DFT results

Formula  Symmetry  System  Functional  Result  experimental value
PoTeCl2  C2/m  -  optPBE-vdW  hole mass (harmonic mean over directions) 1.694 m_e; shear modulus (Hill average) 6.82 GPa; Young's modulus (Hill average) 17.92 GPa; highest zone-centre vibration of the computed cell 274.1 cm⁻¹; energy of mixing from PoCl and TeCl in the C2/m structure -2.011 meV/atom; Poisson's ratio (Hill average) 0.314  -
Ru4NiPdAl4  No. 38  -  MACE-MPA-0 (machine-learned potential)  volume 13.5 Å³/atom  -
Sr2CdO3  P-3m1  -  PBEsol  calculated band gap 2.14 eV  -
ordered Cd0.8Hg0.2Te  No. 160  at 8 GPa  DD-RSH-CAM  calculated smallest direct gap 1.671 eV  Cd0.8Hg0.2Te (alloy, F-43m) at ambient pressure: band gap 1.05 eV (300 K, optical transmission)
Cu2Al3  No. 164  keeping the Ru2Al3 lattice  PBEsol  calculated band gap 0.00 eV  -
HfMoGaC  No. 164  -  r²SCAN  energy of formation -0.52 eV/atom  -
PoAlGaSe4  No. 82  -  SCAN+rVV10  mean electron mass 0.28 m_e  -
SnHfSiGeO7  No. 1  uniaxial [001] strain of -3.6%  sX-LDA  calculated band gap 3.78 eV  -
CaIn2S4  Fd-3m  -  r²SCAN  volume 24.8 Å³/atom  volume 22.33 Å³/atom (diffraction)
VFe4AlSi2  No. 166  (10-10) plane strained biaxially by -0.75%  HSE06  calculated smallest direct gap 1.710 eV; energy relative to the unstrained cell 2.306 meV/atom; mean in-plane stress, positive in tension -4.689 GPa  -
Hf2Nb2CN3  No. 25  -  PET-OMat-S (machine-learned potential)  energy of formation -1.25 eV/atom  -
BaPtAl6  No. 123  -  PET-OMAD-S (machine-learned potential)  lowest optical phonon at the zone centre (negative if imaginary) 77.59 cm⁻¹  -
Tl2In3Br3I2  No. 12  -  r²SCAN  energy of formation -0.83 eV/atom  -
NaAlS2  P-4m2  -  LDA  volume 22.0 Å³/atom  -
rubidium tellurite (Rb2TeO3)  No. 150  -  HISS  calculated smallest direct gap 5.509 eV  -
Mg2RuIn3  No. 166  -  r²SCAN  calculated band gap 0.00 eV  -